Calculated properties

Boltzmann equation in PET-MAD, on a structure that the potential relaxed and DFT didn't predicts that Rb2TlBiTe3 [P213] (temperature: 300) has a mean lattice thermal conductivity at 300 K by the Boltzmann equation in a learned potential of 0.31 W/(m K), a lattice thermal conductivity in its best direction at 300 K by the Boltzmann equation in a learned potential of 0.31 W/(m K), a lattice thermal conductivity in its worst direction at 300 K by the Boltzmann equation in a learned potential of 0.31 W/(m K), a ratio of the best direction's lattice thermal conductivity to the worst's at 300 K by the Boltzmann equation in a learned potential of 1.00, a mean lattice thermal conductivity with one isotope of each element at 300 K by the Boltzmann equation in a learned potential of 0.31 W/(m K) and a mean width of the phonons, as a share of their frequency, at 300 K by the Boltzmann equation in a learned potential of 5.07 %.
r2SCAN meta-GGA predicts that Gd₃BiMnTi₃O₁₄ [R3̄m] has a density of 6.97 g/cm³, an energy above competing phases of 19 meV/atom and a cohesive energy of 6.35 eV/atom.
r2SCAN meta-GGA gives MgCdInAsSe2 [R3m] a density of 5.11 g/cm³, an energy above competing phases of 66 meV/atom and a cohesive energy of 2.99 eV/atom.
r2SCAN meta-GGA gives AgBe₃AlO₅ [R3m] a net magnetic moment of 0.00 μB/atom.
r2SCAN meta-GGA predicts that Ag [Fm-3m] has a density of 10.36 g/cm³, a cohesive energy of 2.87 eV/atom and a states at Fermi level of 0.259 per eV per atom. Experimentally, it has a density of 10.5 g/cm³ (pure) and a cohesive energy of 2.95 eV per atom (0 K).
HSE06, intrinsic part, bands filled at 300 K gives rock-salt PaAs a spin Hall conductivity in HSE06 of -619 ħ/e S/cm and a spin Hall conductivity in HSE06 with the spin along its own flow of 0 ħ/e S/cm.
r2SCAN meta-GGA predicts that the (110) surface of tetragonal Mo5Si3 [I4/mcm] has a surface energy of 2.47 J/m2.
Boltzmann equation in PET-MAD, on a structure that the potential relaxed and DFT didn't gives MgZn₂O₃ [Imm2] (temperature: 300) a mean lattice thermal conductivity at 300 K by the Boltzmann equation in a learned potential of 35.46 W/(m K), a lattice thermal conductivity in its best direction at 300 K by the Boltzmann equation in a learned potential of 39.82 W/(m K), a lattice thermal conductivity in its worst direction at 300 K by the Boltzmann equation in a learned potential of 32.41 W/(m K), a ratio of the best direction's lattice thermal conductivity to the worst's at 300 K by the Boltzmann equation in a learned potential of 1.23, a mean lattice thermal conductivity with one isotope of each element at 300 K by the Boltzmann equation in a learned potential of 38.30 W/(m K) and a mean width of the phonons, as a share of their frequency, at 300 K by the Boltzmann equation in a learned potential of 0.92 %.
r²SCAN+rVV10 gives technetium tribromide (TcBr₃) [Pmmn] a bulk modulus of 18 GPa.
HSE06 hybrid DFT gives arsenic telluride (As₂Te₃) [P3̄m1] a calculated band gap of 0.51 eV. Experiment gives As2Te3 (monoclinic, C2/m) a band gap of 1.0 eV (0 K).
r2SCAN meta-GGA predicts that the (100) surface of LaOSe [P21/c] (remark: may be polar) has a surface energy of 1.46 J/m2.
r2SCAN meta-GGA predicts that Ca₄ThIr [I4/m] has a bulk modulus of 27 GPa.
r2SCAN meta-GGA predicts that LiPd₂Be₁₅ [P6̄m2] has a density of 3.60 g/cm³, an energy above competing phases of 30 meV/atom, a cohesive energy of 3.89 eV/atom and a states at Fermi level of 0.14 per eV per atom.
r2SCAN meta-GGA gives TaMo₂Si₆ [I4/mmm] a bulk modulus of 209 GPa.
r2SCAN meta-GGA predicts that Sr₆V₅ReO₁₈ [P4/mmm] has a bulk modulus of 191 GPa.
r²SCAN+rVV10 gives Rb₂HTeI [R3m] a shear modulus of 5 GPa and a Young's modulus of 13 GPa.
HSE06 hybrid DFT gives beryllium sulfide (BeS) [Cmc2₁] a net magnetic moment of 0.00 μB/atom.
r2SCAN meta-GGA predicts that the (110) surface of TiPdPb [Fmm2] has a work function of 4.01 eV.
r2SCAN meta-GGA gives GaAl3O6 [Ia-3] a calculated band gap of 5.12 eV. Measurements on GaAl3O6 (alloy, R-3c) find a band gap of 7.88 eV (film, XPS energy-loss onset).
HSE06 hybrid DFT predicts that Cs₆Si₄₃H₆ [R32] has a calculated least direct gap of 0.64 eV.
Boltzmann equation in PET-OMat, on a structure that the potential relaxed and DFT didn't gives MgCrRhO₄ [Imma] (temperature: 300) a mean lattice thermal conductivity at 300 K by the Boltzmann equation in a learned potential of 48.74 W/(m K), a lattice thermal conductivity in its best direction at 300 K by the Boltzmann equation in a learned potential of 55.79 W/(m K), a lattice thermal conductivity in its worst direction at 300 K by the Boltzmann equation in a learned potential of 45.15 W/(m K), a ratio of the best direction's lattice thermal conductivity to the worst's at 300 K by the Boltzmann equation in a learned potential of 1.24, a mean lattice thermal conductivity with one isotope of each element at 300 K by the Boltzmann equation in a learned potential of 49.27 W/(m K) and a mean width of the phonons, as a share of their frequency, at 300 K by the Boltzmann equation in a learned potential of 0.49 %.
r2SCAN meta-GGA predicts that the (100) face of Na₅LiB₆O₁₂ [C2] has a surface energy of 0.77 J/m2.
r2SCAN meta-GGA gives Al20Si4P15 [I-4m2] a volume of 20.8 Å³/atom.
r²SCAN+rVV10 gives Li₄CuAgSb₂ [I4̄2d] a volume of 16.6 Å³/atom.